First-principles data

## MgNiSn2O6 in R3, spins ferromagnetic
LDA results
highest spin magnetic moment among all atomic sites: 1.540 Bohr magnetons

## SrTiO3 in I4/m, +2% biaxial strain in the (001) plane, other dimensions held
PET-OMAD-S (machine-learned potential) results
strain-induced change in total energy: 3.297 meV/atom
⟨σ∥⟩ (tension positive): 2.408 GPa

## intermetallic CrPd₆In in P4/mmm, No. 123, uniaxial strain ε = +1.5% along [100]
PBEsol results
magnetization M: 0.00 μB per atom

## AgH₄WNS₄ in I4̄, No. 82
TASK results
strong-absorption onset (α = 10 μm⁻¹): 2.518 eV
reflectivity at 589 nm: 20.27 %
n(589 nm): 2.638
k (589 nm): 0.000
n(193 nm): 1.960
k (193 nm): 1.209

## CsKNa2Hg4P4 in I4mm
r2SCAN results
E_f: -0.15 eV per atom

## BiNiAuSrSb in P4/nmm, No. 129
LDA (VWN) results
density of electronic states g(E) within roughly 0.2 eV on either side of the Fermi level: 0.386 states/eV per atom

## PbB₂ZrO₆ in R3̄, No. 148, 8 GPa
HSE06 results
volume per atom: 11.6 Å³/atom

## intermetallic VNi₅Cu₂ in I4/mmm, No. 139
r2SCAN results
volume per atom: 10.9 Å³/atom

## thortveitite-type copper diarsenate, uniaxial strain ε = +0.8% along [001]
r2SCAN results
cell parameter a: 7.169 Å
cell length b: 8.237 Å
c-axis lattice parameter: 4.947 Å
ρ_calc: 4.745 g/cm^3
mean nearest-neighbour distance: 1.729 Å
smallest first-neighbour distance of copper: 1.917 Å
experimental value: unstrained Cu2As2O7 (monoclinic): density 4.67 g/cm³

## intermetallic Sc₆NiPt₃Cu₆ in P6̄, No. 174, 6 GPa
HSE06 results
density of electronic states g(E) within roughly 0.4 eV on either side of the Fermi level: 0.488 states/eV per atom

## In4PAsSb2 in P-4m2
revPBE0 results
calculated E_gap: 0.79 eV

## KClF₆ in R3̄m, No. 166, (112̄0) biaxial strain, ε∥ = +1.6%, ε⊥ = 0
SCAN results
remark: doubtful
direction-averaged hole mass mh (harmonic mean): 5.240 m0

## TaFeNi2 in I4/mmm
EAM (force field) results
bulk modulus B0: 211 GPa

## MgNiGe2 in Cmcm
PBEsol results
density of electronic states g(E) within roughly 0.2 eV on either side of the Fermi level: 0.332 states/eV per atom

## hexagonal close-packed elemental ruthenium, (0001) in-plane biaxial strain of -0.8%
PBEsol results
remark: without LO-TO splitting
highest Γ-point phonon frequency: 262 cm⁻¹

## FeMn₂Te₄ (iron manganese telluride) in C2/m, No. 12
PET-OMat-S (machine-learned potential) results
bulk modulus B0: 37 GPa

## intermetallic FeCo₃Pd in Imm2, No. 44
MACE-MPA-0 (machine-learned potential) results
G_VRH: 64.66 GPa
polycrystalline Young's modulus (Hill): 170.9 GPa
Poisson's ratio from the Hill-averaged bulk and shear moduli: 0.321
longitudinal sound speed in the polycrystalline material: 5.161 km/s
polycrystalline shear wave velocity: 2.649 km/s
Debye temperature derived from elastic moduli: 383.5 K

## HfTiBr₆ (hafnium titanium bromide) in P3̄1m, No. 162, (112̄0) biaxial strain, ε∥ = +4.5%, ε⊥ = 0
rev-vdW-DF2 results
density of electronic states g(E) within roughly 0.2 eV on either side of the Fermi level: 0.809 states/eV per atom
degree of spin polarisation around EF: 83.59 %
⟨σ∥⟩ (tension positive): 1.790 GPa

## Fe9Co2Pt in P4/mmm
optPBE-vdW results
density of electronic states g(E) within roughly 0.4 eV on either side of the Fermi level: 0.796 states/eV per atom
degree of spin polarisation around EF: -24.12 %
highest spin magnetic moment among all atomic sites: 2.639 Bohr magnetons

## intermetallic MgCo₂In in P4/mmm, No. 123
PBEsol+SOC results
density of electronic states g(E) within roughly 0.2 eV on either side of the Fermi level: 0.992 states/eV per atom

## Mn2S3 in R-3c, -0.5% biaxial strain in the (0001) plane
PBEsol results
volume per atom: 14.4 Å³/atom

## 4H-SiC in P63mc
MS2 results
volume per atom: 10.4 Å³/atom
experimental value: SiC (R3m): volume 10.35 Å³/atom (diffraction)

## TiMoReS6 in P3m1, at 4 GPa
HISS results
highest spin magnetic moment among all atomic sites: 0.608 Bohr magnetons

## Hf3Cr2In3 in Immm
MACE-MPA-0 (machine-learned potential) results
remark: not the ground state; doubtful: it relaxed to a cell whose proportions differ from the given one's by over 8%
G_VRH: 40.31 GPa
polycrystalline Young's modulus (Hill): 106.6 GPa
Poisson's ratio from the Hill-averaged bulk and shear moduli: 0.322
longitudinal sound speed in the polycrystalline material: 3.843 km/s
polycrystalline shear wave velocity: 1.970 km/s
Debye temperature derived from elastic moduli: 243.4 K